DFT (r2SCAN) predicts that AlAu$_2$ [#36] has a lattice constant a of 3.376 Å, a lattice constant b of 8.893 Å and a lattice constant c of 6.885 Å.
HSEsol+SOC predicts that a (001) film of HfNb6Mo2 (about 9 Å thick (on the ordered crystal's own axes), with Ti for the outermost Nb) has a calculated band gap of 0.00 eV.
DFT (r2SCAN) gives Ga$_4$IrLa$_2$Pt$_3$ [#21] a density of states within about 0.4 eV of the Fermi level of 0.533 states/eV per atom.
r²SCAN+SOC gives HfPd$_4$Pt$_3$(010) [#71] (6.0 Å film) (remark: doubtful: it includes the strain energy of another functional's geometry) a surface energy of 2.09 J/m2.
r²SCAN+D3(BJ) predicts that Br substituting for Se (site 5 of 7) in TaPt4Se7Te3 [P3m1] (1 in 21) has a density of states within about 0.4 eV of the Fermi level of 0.378 states/eV per atom.
r²SCAN+D3(BJ) predicts that S$_5$Sc$_6$(110) [#12] (15.5 Å film) has a work function of 2.91 eV.
DFT (r2SCAN) gives a neutral P interstitial defect in NiSiZr [#62] (24-atom cell, from the pure elements) a formation energy of 1.39 eV.
DFT (r2SCAN) gives a neutral Zn vacancy in ZnWF6 [R-3] (32-atom cell) a mean outward shift of the defect site's first shell of neighbours of 0.121 Å and a largest shift of a host atom of 0.155 Å.
DFT (r2SCAN) gives monoclinic Ag$_2$CO$_3$ a volume of 12.5 Å³/atom. When Ag2CO3 (P21/m) is measured, the volume is 12.57 Å³/atom (diffraction).
DFT-PBEsol predicts that K substituting for Y in fergusonite YNbO4 [C2/c] (1 in 4) has a net spin moment of the cell of 2 μB and a largest spin moment on one atom of 0.284 μB.
TASK predicts that a Re-for-Ge substitution in double perovskite GeLa$_2$MgO$_6$ (1 in 4) (remark: doubtful: differences from other cells or methods may come from unequal k-meshes, smearings or other settings) has a largest spin moment on one atom of 2.556 μB.
hybrid DFT (HSE06) gives YAu2Al2 [I4/mmm] a density of states within about 0.2 eV of the Fermi level of 0.397 states/eV per atom.